[MS2] Si3Ge5 (P3m1): mean atomic volume = 21.8 Å³ per atom
[GFN1-xTB (tight binding)] WMo4S10 (Cm), +2% biaxial strain in the (100) plane: hole effective mass (harmonic mean over directions) = 0.909 mₑ, strain-induced change in total energy = 4.735 meV per atom, average in-plane stress (tensile positive) = 2.111 GPa
[DFT (r2SCAN)] Co3NiSi8 (R-3m), -2% biaxial strain in the (0001) plane: density of states within about 0.4 eV of the Fermi energy = 0.241 states/eV per atom
[PBE+D3(BJ)] SnSSe (Cm), -1.6% biaxial strain in the (001) plane: mean atomic volume = 23.7 Å³ per atom
[DFT (r2SCAN)] ordered Mg₀.₅Zn₀.₅O (P3m1) (remark: doubtful: it includes the strain energy of another functional's geometry): relative energy vs. P-3m1 ordering = -1.162 meV per atom
[PET-MAD-S 1.6 (machine-learned potential)] Zr₂CN (Pnma): relative energy vs. Pm ordering = -0.249 meV per atom
[SevenNet-0 (machine-learned potential)] CaPd₅ (P6/mmm): mean atomic volume = 18.6 Å³ per atom [lab value: volume 16.15 Å³/atom (diffraction)]
[PBE+D3(BJ)] Hg₂PbP₂ (P-4m2), at 3 GPa: calculated band gap E_g = 0.00 eV
[r²SCAN+SOC] MoReS₄, nanosheet, +3% biaxial strain in its plane: density of states within about 0.2 eV of the Fermi energy = 0.546 states/eV per atom
[PBE+U] Eu₂Ru₃Ga₅ (Ibam): mean atomic volume = 19.2 Å³ per atom
[DFT (r2SCAN)] 8H-ZnS, +3% uniaxial strain along [0001]: static dielectric constant κ = 8.7 [lab value: unstrained ZnS (cubic, F-43m): static permittivity 8.4]
[DFT-PBEsol] fcc Ir (Fm-3m): single-crystal elastic constant C44 = 286.6 GPa, isotropic Poisson ratio (VRH) = 0.241, longitudinal sound velocity v_l (polycrystalline) = 5.629 km s⁻¹, v_t (polycrystal) = 3.288 km s⁻¹, θ_D^el = 449.7 K [lab value: C44 256 GPa (single crystal, 300 K), Poisson's ratio 0.26 (fcc, 293 K), longitudinal speed of sound 5380 m/s, or 5.38 km/s (fcc, 293 K), transverse speed of sound 3.14 km/s (cubic, 0 K), Debye temperature 420 K (calorimetric, limit T to 0 K)]
[optB88-vdW] Se (P3₁21): mean atomic volume = 26.9 Å³ per atom [lab value: volume 27.10 Å³/atom (diffraction)]
[DFT-PBEsol] Sc5AlN6 (P4/mmm): calculated band gap E_g = 0.00 eV
[MS2] SrRuS₃ (Pm-3m): calculated band gap E_g = 0.00 eV
[WC] PdAu₇ (Cmmm), -2% uniaxial strain along [100]: density of states within about 0.2 eV of the Fermi energy = 0.317 states/eV per atom, axial stress under uniaxial loading (tensile positive) = -1.044 GPa